realgar (As4S4) (P21/c) by r²SCAN+rVV10 -> bulk modulus B$_0$ 13 GPa [lab value: bulk modulus = 10.5 GPa (single crystal, hydrostatic single-crystal X-ray diffraction to 5.4 GPa)]
Ga$_2$In$_3$Sr$_3$ (Cmcm, no. 63) by r²SCAN, from the Fermi surface -> ⟨ω$_p$⟩ 2.62 eV